First-principles data

1. PbSn2Se2Te (11-20) (space group P3m1, #156), 4.3 Å film: GGA-PBEsol ionisation energy 4.74 eV
2. NbAu2 (space group I4/mmm): GGA-PBEsol mean atomic volume 16.9 Å³ per atom; vs measured: NbAu2 (P6/mmm): volume = 16.89 Å³/atom (diffraction)